TiSnTe4 (Cmc21); mBEEF; computed smallest direct gap: 0.312 eV
Ca4Au2S (P21/m); r²SCAN; energy of formation: -0.9 eV per atom
SnZnTi (P6₃/mmc); MACE-MPA-0 (machine-learned potential); lowest optical phonon at the zone centre (negative if imaginary): 50.14 cm⁻¹
alpha-Sn (Fd3̄m); PBEsol; volume: 35 Å³ per atom [measured: volume = 34.19 Å³/atom (diffraction)]
WTaB (P4/mbm); HISS; volume: 13 Å³ per atom
VS₂ (P6̄m2); PBEsol+DMFT; largest lasting moment of a d shell in the paramagnet: 0.475 μB; largest instantaneous moment of a d shell: 1.804 μB; mass enhancement of the quasiparticles: 1.488
FeTaAs (P6̄2m); HSE06 (remark: doubtful: it relaxed to a cell whose proportions differ from the given one's by over 8%; without LO-TO splitting); top optical phonon: 298 cm⁻¹
TiV2CrC4 (R3m), +1.5% biaxial strain in the (0001) plane; r²SCAN; density of states within about 0.2 eV of the Fermi level: 0.563 states/eV per atom; energy relative to the unstrained cell: 8.125 meV/atom; mean in-plane stress, positive in tension: 9.058 GPa
GaPdRhMn (F4̄3m); PBEsol; net moment: 1.1 μB per atom
C₅H₁₂Cl₂N₂Pd (P2₁2₁2₁), at 1.5 GPa; HSE06; mean electron mass: 4.36 electron masses
Pt₅Yb (Cm), +2% biaxial strain in the (001) plane, other dimensions held; PBEsol; mean distance to the nearest neighbour: 2.737 Å; shortest distance from Pt to its first shell of neighbours: 2.623 Å; longest distance from Pt to its first shell of neighbours: 3.280 Å
Ga2CuAgO4 (P-6m2); PBEsol; elastic constant C33: 464.7 GPa; elastic constant C44: 20.92 GPa; Poisson's ratio (Hill average): 0.349
PdCo₃Fe (P1̄), P-1 order with 62% unlike pairs; HSE12 (remark: doubtful: it includes the strain energy of another functional's geometry); energy relative to the Cm order: -1.659 meV/atom
Mn₅Ca₅O₁₃ (P4/m); r²SCAN (remark: not the ground state); net moment: 0.8 μB per atom
MnAl (P4/mmm), spins 120° spiral; PBEsol; density of states within about 0.4 eV of the Fermi level: 0.908 states/eV per atom; largest spin moment on one atom: 2.228 μB; energy relative to the parallel start: 146.3 meV per Mn atom [measured: MnAl (τ, P4/mmm): ordered moment = 1.94 μB (for Mn)]
RuBaF₆ (R3̄m); HSE06; computed band gap: 2.4 eV
Mg3Cd3Se2Te4 (P3m1); r²SCAN; lowest optical phonon at the zone centre (negative if imaginary): 20.54 cm⁻¹
CsNa2NbSe4 (I-42m); LDA; volume: 30 Å³ per atom
Al₆GaNAs₆ (Cm), -2.4% uniaxial strain along [100]; r²SCAN; longest distance from N to its first shell of neighbours: 2.165 Å; mean transverse strain: 0.768 %
Zn3Hg5Se4Te4 (Cm), Cm order with 58% unlike pairs; HSE06; computed smallest direct gap: 0.180 eV
BaPd2P2 (C2/m), at 3 GPa; r²SCAN (remark: doubtful: a label or description may not fit the structure that was computed); lattice constant a: 6.186 Å; lattice constant b: 6.182 Å; lattice constant c: 10.38 Å
BiInSe₂ (R3m), +1.5% uniaxial strain along [1-100], other dimensions held; HSE06; computed smallest direct gap: 0.665 eV; hole mass (harmonic mean over directions): 0.274 m_e
In₂PdNi₅ (I4/mmm); r²SCAN; net moment: 0.2 μB per atom
AlCuFe (P4/nmm), spins parallel; PBEsol; volume: 12 Å³ per atom
Al5H9 (I4mm); HSE06+D3(BJ); computed band gap: 2.9 eV
BiAcK₂Se₄ (P2/m); PET-MAD-S 1.6 (machine-learned potential); shear modulus (Hill average): 19.81 GPa; Young's modulus (Hill average): 49.29 GPa; Poisson's ratio (Hill average): 0.244; longitudinal speed of sound in a polycrystal: 3.324 km/s; transverse speed of sound in a polycrystal: 1.934 km/s; elastic Debye temperature: 200.1 K
Ni₂Pt₃Co₂ (I4mm), +2.4% uniaxial strain along [110], other dimensions held; SOGGA; net moment: 0.9 μB per atom
Li4CdN2 (C2/m); r²SCAN; volume: 11 Å³ per atom
TlHgN₃O₆ (R3); SevenNet-l3i5 (machine-learned potential); bulk modulus: 15 GPa
In₃PdIrHf₃ (P6̄), -1% biaxial strain in the (11-20) plane; PBEsol; volume: 19 Å³ per atom
Cu₂PdTe₆ (P3̄1m), +0.5% biaxial strain in the (0001) plane; r²SCAN; density of states within about 0.2 eV of the Fermi level: 0.504 states/eV per atom; energy relative to the unstrained cell: 0.365 meV/atom; mean in-plane stress, positive in tension: 0.536 GPa
Ni₃B₂ (P4/mbm), at 6 GPa; WC; density of states within about 0.2 eV of the Fermi level: 0.635 states/eV per atom